## Ag2Nb4O11 in Cc
DFT-r2SCAN results
mean atomic volume: 12.2 A^3/atom
lab value: volume 12.12 Å³/atom (diffraction)

## La8Sb4Te3 in C2/m
r²SCAN+rVV10 results
mean atomic volume: 35.9 A^3/atom

## C8F8 in I41/a
r²SCAN+rVV10 results
mean atomic volume: 11.8 A^3/atom
lab value: volume 12.62 Å³/atom (125 K, diffraction)

## PaNpO4 in R-3m
r²SCAN+U results
mean atomic volume: 13.8 A^3/atom

## AgAl5Te8 in P-42m
r²SCAN+rVV10 results
mean atomic volume: 31.1 A^3/atom

## CsTl3Br4 in Cmmm
r²SCAN+rVV10 results
mean atomic volume: 38.6 A^3/atom

## Cs2K4Cu2O5 in C2
r²SCAN+U results
mean atomic volume: 20.6 A^3/atom

## Sr2PdPt2 in Immm
DFT-r2SCAN results
mean atomic volume: 23.1 A^3/atom

## LaRhAgGa2 in P4/nmm
DFT-r2SCAN results
mean atomic volume: 20.0 A^3/atom

## TlPdH2F8 in P-1
r²SCAN+rVV10 results
mean atomic volume: 11.2 A^3/atom

## V4O3F9 in P1
r²SCAN+U results
mean atomic volume: 12.6 A^3/atom

## Y6CO3N2 in C2/m
DFT-r2SCAN results
mean atomic volume: 14.5 A^3/atom

## Ni3RhSe8 in P-3m1
r²SCAN+rVV10 results
mean atomic volume: 18.5 A^3/atom

## Zr5Zn2 in C2/c
DFT-r2SCAN results
mean atomic volume: 20.5 A^3/atom

## Nb3O7Cl in Pnma
DFT-r2SCAN results
mean atomic volume: 14.9 A^3/atom
lab value: volume 14.79 Å³/atom (293 K, diffraction)

## SrPd5Bi2 in Immm
DFT-r2SCAN results
mean atomic volume: 21.4 A^3/atom